Ba(SeH)₂ [C2/c] by r²SCAN+rVV10 => average volume per atom 24.4 A^3/atom
SrPb2AcO6 [Imm2] by DFT (PBE) => average volume per atom 16.4 A^3/atom
Ga₃B₅P₆O₂₄(PO₄)₂ [P-4] by DFT (r2SCAN) => average volume per atom 11.7 A^3/atom
(HF)3(NO2F) [P1] by rev-vdW-DF2 => average volume per atom 12.6 A^3/atom
barium cyanamide (BaCN₂) [R3c] by r²SCAN+rVV10 => average volume per atom 19.4 A^3/atom
α-tin selenide by vdW-DF-cx => average volume per atom 26.2 A^3/atom [observed: SnSe (Fm-3m): volume = 27.27 Å³/atom (diffraction)]
indium monoselenide (InSe) [Pnnm] by r²SCAN+rVV10 => average volume per atom 26.3 A^3/atom
LaAgH₂ [Cmcm] by DFT (r2SCAN) => average volume per atom 14.9 A^3/atom